DFT results

NbPt9Zn2 (P4/mmm), neutral Pt vacancy (site 4 of 4), 24-atom cell, from the pure elements | mBEEF (remark: doubtful: it includes the strain energy of another functional's geometry) | formation enthalpy 1.96 eV
Y₃Sc₃In₂N₈ (P2/m) | r2SCAN | unit-cell parameter a 5.745 Å | unit-cell parameter b 3.328 Å | lattice parameter c 10.96 Å
Be2CdSe3 (Fdd2), (010) surface, 11.6 Å film | HLE17 | E_vac − E_VBM 7.11 eV
W₂MoSiC₄ (P3m1), B_C center (next to 3 Mo and 1 W), 1 of 16 replaced | PBEsol+DMFT | largest local d moment surviving at long times in the paramagnet 0.153 Bohr magnetons | largest instantaneous d-shell moment m_inst 1.753 Bohr magnetons
α-CoC₄N₆ | PBEsol | largest atomic spin magnetic moment 0.833 Bohr magnetons; vs measured: ordered moment = 2.67 μB (for Co, neutron powder diffraction)
SnO2 (C2/m) | HSE06 | volume per atom 12.7 Å^3/atom; vs measured: SnO2 (P42/mnm): volume = 11.91 Å³/atom (diffraction)
La₂Pd₄Sb₃As (P4̄m2), neutral Sb_Pd center (site 3 of 3), 30-atom cell, chemical potentials of the pure elements | HSE06 (remark: doubtful: it includes the strain energy of another functional's geometry) | formation enthalpy 3.34 eV
Zn₅S₂Te₃(100) (I4̄m2), film thickness 6.2 Å | HSE12s (remark: doubtful: the cells may differ in a second way, such as a distortion that only some of them made, so their differences needn't come from the stated change) | CBM depth below vacuum 3.37 eV
Mn₄FePtNi₄, slab cut parallel to the (110) plane, roughly 9 angstroms thick, using the ordered phase's crystallographic axes, outermost manganese atoms replaced by chromium | HSE06 | net magnetic moment μ 2.33 μB per atom
FrSrF₃ (Pm3̄m), neutral v_Fr center, 35-atom cell, chemical potentials of the pure elements | r2SCAN | formation enthalpy 6.76 eV
Sc₁₀Ge₄N₃ (I4/mmm), F_N center (site 1 of 2), 1 of 6 replaced | SevenNet-l3i5 (machine-learned potential) | ΔE_sub -1.21 eV
SrLaRh₂N₂ (P4̄m2), neutral Nᵢ center, 24-atom cell, chemical potentials of the pure elements | HSE06 (remark: doubtful: it includes the strain energy of another functional's geometry) | formation enthalpy 1.76 eV